First-principles data

According to GGA-PBEsol, the (001) surface of monoclinic HfO2 in P21/c (7.8 Å film) has a calculated band gap of 4.2 eV. In the lab, bulk HfO2 (monoclinic, P21/c) shows a band gap of 5.7 eV.
At the r²SCAN level, the (110) face of CsKS in F-43m (5.5 Å slab) shows an electron affinity of 0.9 eV.
At the HSE level, the (11-20) surface of CaGa2As2 in R-3m (4.0 Å film) shows a calculated band gap of 1.7 eV.
According to DFT-LDA, the (110) surface of fluorite CdF2 in Fm-3m (9.5 Å film) (remark: doubtful: it includes the strain energy of another functional's geometry) has a surface energy of 0.8 J/m².
At the HSE06@PBE level, the (010) face of CdHgZnTe3 in Imm2 (11.4 Å slab) shows a calculated smallest direct gap of 1.557 eV.
According to GLLB-SC, rhombohedral CsGeBr3 in R3m has a calculated smallest direct gap of 2.512 eV.
At the GGA-PBEsol level, a (110) film of W (about 13 Å thick, with Ag for the outermost W) shows a density of states within about 0.2 eV of the Fermi level of 0.636 states/eV per atom.
According to HSE, the (11-20) face of ordered Cd0.5Hg0.5S in P3m1 (4.2 Å slab) has an electron affinity of 3.6 eV.
According to SCAN, Pt3SSe5 in P3m1 has a density of states within about 0.4 eV of the Fermi level of 0.164 states/eV per atom.
At the PBE+D3(BJ) level, HfZrBr6Cl2 in P1 shows a volume of 31 Å³ per atom.
According to PET-MAD-S 1.6+D3(BJ) (machine-learned potential), rock salt sodium hydride has a volume of 13 Å³ per atom. Measurements on NaH (Fm-3m) find a volume of 14.53 Å³/atom (diffraction).
At the GGA-PBE level, the (010) face of Ga3P2As in Imm2 (5.9 Å slab) shows a calculated band gap of 0.3 eV.
According to DFT-LDA, the (010) surface of beta-ZrSi in Cmcm (9.9 Å film) (remark: doubtful: it includes the strain energy of another functional's geometry) has a surface energy of 2.3 J/m².
At the rev-vdW-DF2 level, a two-dimensional crystal of 1T-platinum diselenide (3-layer-thick film) (remark: doubtful) shows a density of states within about 0.2 eV of the Fermi level of 0.165 states/eV per atom.
According to vdW-DF-cx, the (110) face of CuAu-type NiPt (13.3 Å slab) has a density of states within about 0.2 eV of the Fermi level of 1.617 states/eV per atom, a spin polarisation near the Fermi level of -46.96 % and a largest spin moment on one atom of 0.775 μB.
At the SevenNet-0 (machine-learned potential) level, SrZn2Sb2 in P-3m1 shows a volume of 28 Å³ per atom. Measurements on it find a volume of 27.06 Å³/atom (diffraction).
At the DFT-LDA level, a (111) surface slab of nickel (Ni) (approximately 10 Å thick, with Ag on the outermost Ni sites) shows a magnetic moment of 0.3 μB per atom.
According to r²SCAN, Ta2ZrN3 in P-62m has a volume of 12 Å³ per atom.
At the PBE+D3(BJ) level, a two-dimensional crystal of ordered Hf0.5Zr0.5Se2 in P2_1/m (1 layer thick) shows an ionization energy of 5.5 eV.
According to PET-OMat-S (machine-learned potential), the (110) face of MgLiBi in F-43m (4.6 Å slab) (remark: doubtful: the cells may differ in a second way, such as a distortion that only some of them made, so their differences needn't come from the stated change) has a surface energy of 0.2 J/m².
At the LDA+U level, a two-dimensional crystal of H2CrO2 in Cmc2_1 (2-layer-thick film) (remark: not the ground state) shows an electron affinity of 2.2 eV.
At the GGA-PBEsol level, the (100) face of AuBiTe4 in P2/m (5.9 Å slab) shows a work function of 5.0 eV.
According to PBE+D3(BJ), Bi3SbTe6 in Cm has a mean spacing of the layers of 10.01 Å.
According to r²SCAN, substitutional lead in body-centered tetragonal tin in I4/mmm (3.12% Pb doping) has a density of states within about 0.4 eV of the Fermi level of 0.531 states/eV per atom.